Calculated properties

- cubic NaBaTiBiO6 (F-43m), at 12 GPa: PBE0 calculated minimum vertical band gap 3.380 eV
- GaAlO3 (R32), +3.6% uniaxial strain along [0001], other dimensions held: HSE06@PBE calculated minimum vertical band gap 5.110 eV [experiment: GaAlO3 (alloy, R-3c): band gap 6.45 eV (film, XPS energy-loss onset)]
- Ge7Si (P3m1): r2SCAN0 calculated minimum vertical band gap 1.418 eV
- trigonal BeZnSe2 (P3m1), +4.5% shear strain between [1-100] and [0001]: GW (G₀W₀@PBE) calculated minimum vertical band gap 3.474 eV
- cubic NaAg3Li4S4 (P-43m): GGA-PBEsol calculated minimum vertical band gap 1.103 eV
- SnTe, sheet, -1.5% uniaxial strain in its plane, at right angles to a shortest lattice vector: GLLB-SC (remark: doubtful: the k-points may have missed a band edge, or a crossing of bands) calculated minimum vertical band gap 1.025 eV
- BaCaYNbO6 (F-43m): HSE06@PBE calculated minimum vertical band gap 4.851 eV
- InGaSe2 (P-6m2), +1.6% biaxial strain in the (0001) plane, other dimensions held: HSE06@PBE calculated minimum vertical band gap 0.980 eV
- cubic double perovskite Cs2InSbBr6, -1% biaxial strain in the (111) plane: r²SCAN calculated minimum vertical band gap 0.205 eV
- CaPbSn2O6 (P4/mmm): HSE06@PBE calculated minimum vertical band gap 4.402 eV
- InGa2AlAs4 (R3m), on the lattice of InGa2AlP4: PBE0+D3(BJ) calculated minimum vertical band gap 1.920 eV
- hexagonal WMoS2Se2 (P-6m2): GGA-PBE calculated minimum vertical band gap 0.685 eV [experiment: WMoS2Se2 (alloy, P63/mmc): optical gap 1.74 eV (nanostructure, UV-Vis absorbance)]
- cubic ScPb2TaO6 (Fm-3m): HSEsol calculated minimum vertical band gap 3.976 eV
- hexagonal Ge2Bi2Te5 (P-3m1): r2SCAN+rVV10 calculated minimum vertical band gap 0.791 eV
- Ga2TeSe (P-6m2), at 3 GPa: GW (G₀W₀@PBE) (remark: doubtful: the step to a band edge, which was taken from another method's bands, may not hold here) calculated minimum vertical band gap 0.842 eV [experiment: GaTe0.5Se0.5 (alloy, monoclinic, C2/m): band gap 1.8 eV (nanostructure, photoluminescence)]
- CuAu-ordered GaAlAs2 (P-4m2), +2% biaxial strain in the (001) plane: HSE06@PBE calculated minimum vertical band gap 1.262 eV
- cubic LaAlO3 (Pm-3m): LAK calculated minimum vertical band gap 4.319 eV [experiment: LaAlO3 (R-3c): band gap 5.6 eV (single crystal, optical measurement)]
- tetragonal LaTaO4 (P-4m2), at 3 GPa: GGA-PBEsol calculated minimum vertical band gap 2.408 eV
- cubic Ba2ZrPbO6 (Fm-3m), -1.5% biaxial strain in the (111) plane: r2SCAN+rVV10 calculated minimum vertical band gap 2.898 eV
- CuAlC2O6 (R-3), -1.5% biaxial strain in the (0001) plane: WC calculated minimum vertical band gap 1.349 eV
- monoclinic CsNa3S2 (C2/m), on the lattice of CsAg3S2: PBEsol+D3(BJ) calculated minimum vertical band gap 2.192 eV
- trigonal WMoSeTe2S (P3m1): rev-vdW-DF2 calculated minimum vertical band gap 0.844 eV
- orthorhombic BaPbTi2O6 (Amm2), +1.5% biaxial strain in the (001) plane: LDA calculated minimum vertical band gap 2.422 eV
- tetragonal GeSiO4 (I41md): HSE06@PBE calculated minimum vertical band gap 4.995 eV
- hexagonal SiO2 (P6322): HSE06@PBE calculated minimum vertical band gap 7.286 eV [experiment: SiO2 (P42/mnm): optical gap 8.75 eV (single crystal, 290 K, optical absorption threshold)]
- InAl3O6 (R3), on the lattice of GaAl3O6: HSE calculated minimum vertical band gap 6.044 eV
- orthorhombic Ta3NbO10 (Pmm2), +4.5% uniaxial strain along [001], other dimensions held: GGA-PBEsol calculated minimum vertical band gap 2.188 eV
- monoclinic InGaAlSb3 (Cm), started as Cm (form 2): HSE06@PBE calculated minimum vertical band gap 0.942 eV
- cubic Sr2TiSnO6 (Fm-3m): r²SCAN calculated minimum vertical band gap 3.504 eV
- hexagonal Ge2Sb2Te5 (P-3m1), +3.6% shear strain between [11-20] and [0001]: PBE0@PBE (remark: doubtful: the k-points may have missed a band edge, or a crossing of bands) calculated minimum vertical band gap 1.042 eV [experiment: unstrained Ge2Sb2Te5 (hexagonal, P-3m1): optical gap 0.5 eV]
- trigonal ZnSiN2 (P3m1), +3.6% biaxial strain in the (0001) plane: PBE0@PBE calculated minimum vertical band gap 2.541 eV
- rhombohedral CuNbO3 (R-3c): B3LYP calculated minimum vertical band gap 1.784 eV [experiment: CuNbO3 (C2/m): smallest direct gap 2.09 eV (powder, diffuse reflectance)]